DFT-r2SCAN predicts that L12-ordered AgCu<sub>3</sub> (+2% isotropic strain within the (001) plane) has a V/N of 13.1 Å³ per atom.
DFT-PBEsol predicts that GeSi<sub>2</sub>O<sub>6</sub> (C2) has a V/N of 13.1 Å³ per atom.
DFT-PBEsol predicts that Zn<sub>3</sub>SSe<sub>2</sub> (P-3m1) has a V/N of 17.5 Å³ per atom.
PET-OMAD-S (machine-learned potential) gives CdPbS<sub>2</sub>O<sub>6</sub> (Pm) (+2% [001] uniaxial strain) a V/N of 13.6 Å³ per atom.
DFT-r2SCAN gives the Ti-Ru-Ir-Al compound TiRuIrAl (P4mm) (+3% [001] uniaxial strain) a V/N of 14.2 Å³ per atom.
PBE+U predicts that lithium barium vanadium oxide (Li<sub>2</sub>Ba<sub>3</sub>V<sub>4</sub>O<sub>13</sub>) (I4/mmm) has a V/N of 11.7 Å³ per atom.
DFT-PBEsol gives Ti2Mo2CN (I-4m2) a V/N of 12.4 Å³ per atom.
PW91 gives L12 Pt3Fe (Pm-3m) (remark: not the ground state) a V/N of 15.0 Å³ per atom. As measured, it has a volume of 14.42 Å³/atom (diffraction).
DFT-PBE gives O3-type CrNaS<sub>2</sub> (R-3m) a V/N of 18.1 Å³ per atom. As measured, it has a volume of 17.67 Å³/atom (4 K, diffraction).
r²SCAN+rVV10 gives MgZnO2 (P3m1) (+1.6% biaxial strain in the (0001) plane) a V/N of 11.8 Å³ per atom.
DFT (LDA) predicts that Cu4SnP10 (R3m) has a V/N of 17.1 Å³ per atom.
MACE-MPA-0 (machine-learned potential) predicts that CuPt-ordered Ga<sub>2</sub>PAs (+1% isotropic strain within the (0001) plane) has a V/N of 22.5 Å³ per atom.
PET-MAD-S 1.6 (machine-learned potential) gives mercury zinc nitride (Hg<sub>2</sub>ZnN<sub>2</sub>) (I4/mmm) a V/N of 15.2 Å³ per atom.
SevenNet-0 (machine-learned potential) predicts that the Yb-Mg-Bi compound YbMg<sub>2</sub>Bi<sub>2</sub> (P-3m1) has a V/N of 30.8 Å³ per atom. Measurements on it find a volume of 29.57 Å³/atom (173 K, diffraction).
MACE-MPA-0 (machine-learned potential) gives SnGe (F-43m) a V/N of 28.5 Å³ per atom.
DFT-r2SCAN predicts that hcp Mg (P6<sub>3</sub>/mmc) (-2.4% isotropic strain within the (11-20) plane) has a V/N of 21.7 Å³ per atom. When unstrained Mg (P63/mmc) is measured, the volume is 23.24 Å³/atom (diffraction).
PET-MAD-S 1.6 (machine-learned potential) predicts that TaMo6 (Fmmm) has a V/N of 16.1 Å³ per atom.
MACE-MPA-0 (machine-learned potential) gives magnesium cadmium zinc telluride (MgCdZn<sub>2</sub>Te<sub>4</sub>) (Cm) a V/N of 32.8 Å³ per atom.
GFN1-xTB (tight binding) gives rock-salt InP (Fm-3m) a V/N of 20.1 Å³ per atom. In experiments on InP (F-43m), the volume is 25.41 Å³/atom (diffraction).
AM05 gives CdPbAs2 (P-4m2) (at 2 GPa) a V/N of 28.7 Å³ per atom.
DFT-PBEsol gives K2PtI6 (Fm-3m) a V/N of 37.6 Å³ per atom. Measurements on K2PtI6 (P4/mnc) find a volume of 37.90 Å³/atom (diffraction).
DFT-r2SCAN gives α-Zr (P6<sub>3</sub>/mmc) (+1% [0001] uniaxial strain) a V/N of 23.6 Å³ per atom. Experimentally, unstrained Zr (P63/mmc) has a volume of 23.28 Å³/atom (diffraction).
DFT-PBE predicts that hafnium zirconium sulfide (HfZr<sub>3</sub>S<sub>8</sub>) (C2/m) has a V/N of 20.4 Å³ per atom.
DFT-PBE gives cubic ZrO2 (Fm-3m) a V/N of 11.3 Å³ per atom. Measurements on it find a volume of 11.34 Å³/atom (diffraction).
rev-vdW-DF2 gives Sn<sub>2</sub>Ge<sub>2</sub>SSe<sub>3</sub> (Pm) (at 4 GPa) a V/N of 22.6 Å³ per atom.
Stillinger-Weber (force field) gives CdZn<sub>3</sub>S<sub>2</sub>SeTe (Cm) a V/N of 23.9 Å³ per atom.
PET-MAD-S 1.6 (machine-learned potential) gives cobalt nickel silicide (CoNi<sub>3</sub>Si<sub>8</sub>) (C2/m) (+0.5% [010] uniaxial strain) a V/N of 12.8 Å³ per atom.
non-SCC DFTB (tight binding) predicts that rutile-type SiO<sub>2</sub> (+3% [100] uniaxial strain) has a V/N of 7.6 Å³ per atom. Measurements on unstrained SiO2 (P42/mnm) find a volume of 7.77 Å³/atom (300 K, diffraction).
DFT-PBE gives Bi3AsO7 (P-1) a V/N of 14.8 Å³ per atom.
DFT-PBEsol gives wolframite WNiO<sub>4</sub> (-2% isotropic strain within the (100) plane) a V/N of 10.2 Å³ per atom. Measurements on unstrained WNiO4 (P2/c) find a volume of 10.65 Å³/atom (diffraction).
WC gives Sb<sub>2</sub>GaP<sub>2</sub>As (P3m1) a V/N of 27.5 Å³ per atom.
DFT-PBEsol predicts that iron tin germanide (Fe<sub>2</sub>SnGe) (P-6m2) has a V/N of 15.6 Å³ per atom.